Computed values

Compound & Symmetry & System & experimental value & Method & Remark & Calculated VBM–CBM gap [eV] \\
\hline
RbNiCl$_3$ & P6$_3$/mmc & - & - & HSE & - & 4.0 \\
BeZn$_3$S$_3$Se(11-20) & P3m1 & 5.6 Å film & - & PBE+D3(BJ) & - & 2.7 \\
Rb$_3$BrI$_2$(110) & P4/mmm & 9.1 Å film & - & GGA-PBEsol & - & 3.3 \\
GaAs(110) & - & 8.2 Å film & bulk GaAs (F-43m): band gap 1.43 eV (bulk) & HSE06@PBE & - & 1.7 \\
thortveitite-type Mn2P2O7 & C2/m & - & - & GGA-PBEsol & not the ground state & 1.7 \\
ordered Ba$_{0.5}$Sr$_{0.5}$HfO$_3$ & Cmmm & - & - & GGA-PBEsol & - & 3.6 \\
ordered Cd$_{0.5}$Zn$_{0.375}$Hg$_{0.125}$Se & Cm & - & - & HSE & - & 1.4 \\
TiCu & - & (100)-oriented film, about 8 Å thick, with Al for the outermost Cu & - & GGA-PBE & - & 0.0 \\
Zn$_3$Al$_2$O$_6$ & Cm & - & - & WC & - & 1.5 \\
ScAlSi$_2$O$_7$ & C2 & - & - & GGA-PBE & - & 4.6 \\
Mg$_3$SSe$_2$(11-20) & P3m1 & 8.3 Å film & - & PBE0@PBE & - & 4.6 \\
HfZrO4 & Pban & - & - & GGA-PBE & - & 4.3 \\
Ba$_2$S$_3$ & I4$_1$md & - & - & rSCAN & - & 1.8 \\
FeCo8S8 & Fm-3m & - & - & GGA-PBEsol & - & 0.0 \\
W2MoSi6 & C2/m & (001) surface, 17.9 Å film & - & AM05 & - & 0.0 \\
ordered GaTe$_{0.5}$Se$_{0.5}$ & R3m & - & GaTe0.5Se0.5 (alloy, monoclinic, C2/m): band gap 1.8 eV (nanostructure, photoluminescence) & WC & - & 0.3 \\
GeSSe & P3m1 & freestanding sheet, 4 layers & - & PBEsol0 & doubtful: the step to a band edge, which was taken from another method's bands, may not hold here & 0.7 \\
FeB & - & (010) film, about 7 Å thick, with Co for the outermost Fe & - & GGA-PBE & - & 0.0 \\
SnGe2N4 & P21/m & (010) surface, 8.0 Å film & - & r²SCAN & - & 0.5 \\
alpha-cristobalite-like CO$_2$(100) & - & 8.2 Å film & - & HSE06@PBE & - & 7.3 \\
MgGeCSe & Pmm2 & - & - & HSE06@PBE & - & 0.9 \\
VGe$_2$(0001) & P6$_2$22 & 10.9 Å film & - & GGA-PBEsol & - & 0.0 \\
α-Ti(0001) & - & 16.2 Å film & bulk Ti (P63/mmc): band gap 0 eV (a metal, no gap) & LDA (VWN) & - & 0.0 \\
InAlO$_3$ & P6$_3$/mmc & - & - & PBE0@PBE & - & 4.7 \\